AgInSe2 [R-3m] | SevenNet-l3i5 (machine-learned potential) | volume 23.2 Å³ per atom; vs observed: AgInSe2 (I-42d): volume = 27.27 Å³/atom (diffraction)
CoNbHfSi₂ [C2/m], +1.5% biaxial strain in the (010) plane | PBEsol | volume 14.7 Å³ per atom
In₅P₃As₂ [C2] | PET-OMat-S (machine-learned potential) | volume 27.7 Å³ per atom
C₂₀H₂₀F₆O₄PS₁₂ [P1̄], +0.75% uniaxial strain along [010] | rVV10 | volume 11.8 Å³ per atom; vs observed: unstrained C20H20F6O4PS12 (P-1): volume = 12.20 Å³/atom (293 K, diffraction)
AuRuF₆ [R3̄m] | SevenNet-0 (machine-learned potential) | volume 13.2 Å³ per atom
L12 Al₃U, +0.75% uniaxial strain along [001] | PBEsol (remark: not the ground state) | volume 18.8 Å³ per atom; vs observed: unstrained Al3U (Pm-3m): volume = 19.23 Å³/atom (diffraction)
SnIr₂LaSi [I4mm] | LAK | volume 20.4 Å³ per atom
SnMg₄SiO₈ [P3m1], +2% uniaxial strain along [1-100] | PBEsol | volume 11.4 Å³ per atom